The (010) surface of Sr2GeO4 in Fddd (13.0 Å film) was studied in optB86b-vdW, where its computed smallest direct gap equals 2.537 eV. Within DFT (PBEsol), a (100)-oriented Al2GeMgN4 surface in #121 (11.3 Å film) (remark: doubtful: the gap is so narrow that the bands may be crossed or inverted) is found to have a computed smallest direct gap of 0.098 eV. Ge2ZrF8 in C2/m was studied in vdW-DF3-opt2, where its computed smallest direct gap equals 4.495 eV. Within N12-SX, Mg2P4SiSn in #82 is found to have a computed smallest direct gap of 2.507 eV. a (100)-oriented GeO6ScTa surface in #102 (7.0 Å film) was studied in DFT (PBEsol), where its computed smallest direct gap equals 2.774 eV. Within rev-vdW-DF2, CsIO6Pd in #149 is found to have a computed smallest direct gap of 1.737 eV. The (100) surface of SiSn in Pnnm (12.0 Å film, hydrogen-capped) was studied in HSEsol, where its computed smallest direct gap equals 1.726 eV. a (100)-oriented ordered In0.8Al0.2P surface in #119 (8.2 Å film) was studied in HSE06 hybrid DFT, where its computed smallest direct gap equals 2.188 eV. When In0.8Al0.2P (P63mc) is measured, the band gap is 1.8 eV (nanostructure, 300 K, broad cathodoluminescence peak assigned to the shell). Within HSE06 hybrid DFT, the (010) surface of AgOF in C2/m (9.6 Å film) is found to have a computed smallest direct gap of 0.746 eV. a (010)-oriented Ge2Si3Sn surface in #8 (8.0 Å film, hydrogen-capped) was studied in HSE06 hybrid DFT, where its computed smallest direct gap equals 1.660 eV and its surface energy relative to the bulk and H2 molecules equals 0.178 J/m². a (101)-oriented Lu2MoO6 surface in #121 (15.4 Å film) was studied in HSE06 hybrid DFT, where its computed smallest direct gap equals 4.685 eV. a (010)-oriented CuScSrTe3 surface in #11 (8.4 Å film) was studied in HSE06 hybrid DFT, where its computed smallest direct gap equals 2.061 eV. Within GW (G0W0@r2SCAN), a nanosheet of MoSe2Te2W in #8 (1 layer) is found to have a computed smallest direct gap of 1.986 eV. Within HSE06 hybrid DFT, Rb2CuTaS4 in Fddd is found to have a computed smallest direct gap of 3.587 eV. a (100)-oriented TlSe-type In0.5Ga0.5Se surface in #140 (4.0 Å film) was studied in HSE06 hybrid DFT, where its computed smallest direct gap equals 0.364 eV. a (100)-oriented S2SeTe2Zn5 surface in #119 (4.0 Å film) was studied in HSE06 hybrid DFT, where its computed smallest direct gap equals 2.632 eV. A (100)-cut slab of Ge3N4O3Y2 (about 8 Å thick (on the ordered crystal's own axes), with As for the outermost N) was studied in HSE06 hybrid DFT, where its computed smallest direct gap equals 1.119 eV. Pd2Se3 in #63 was studied in rVV10 (remark: doubtful: the gap is so narrow that the bands may be crossed or inverted), where its computed smallest direct gap equals 0.275 eV. a (10-11)-oriented Bi2O6Sr surface in #193 (8.8 Å film) was studied in HISS, where its computed smallest direct gap equals 3.254 eV. Within DFT-LDA, a (11-20)-oriented AgCl6CsSn surface in #149 (6.8 Å film) is found to have a computed smallest direct gap of 1.542 eV. Within sX-LDA, a (001)-oriented Br2CsIn surface in #15 (16.7 Å film) is found to have a computed smallest direct gap of 2.526 eV. rhodium bromide in #12 was studied in HISS, where its computed smallest direct gap equals 3.461 eV. Within sX-LDA, a (100)-cut slab of BaN2Zr (about 10 Å thick, with Sr for the outermost Ba) is found to have a computed smallest direct gap of 1.672 eV. Within HSE06 hybrid DFT, a (110)-oriented CaPPt surface in #26 (11.5 Å film) is found to have a computed smallest direct gap of 0.260 eV.